Tm2Zn17 (R-3m): calculated and measured properties

Volume. Calculations give 15.23 Å³/atom with DFT (r2SCAN). Measurements give 15.91 Å³/atom (diffraction).